Simulation summary

ScVO4 (scandium vanadate) in #13 by hybrid DFT (HSE06) -> calculated Eg^dir 3.533 eV [lab value: ScVO4 (I41/amd): optical gap = 3.49 eV (77 K, lowest band of the luminescence excitation spectrum)]
ZnO (zinc oxide) in #216, -0.8% biaxial strain in the (110) plane by hybrid DFT (HSE06) -> calculated Eg^dir 2.224 eV [lab value: unstrained ZnO (zinc blende, F-43m): band gap = 3.27 eV]
MgCd2S2Te in #44 by hybrid DFT (HSE06) -> calculated Eg^dir 1.966 eV
BaBO3 in #1 by DD-PBE0+SOC -> calculated Eg^dir 7.612 eV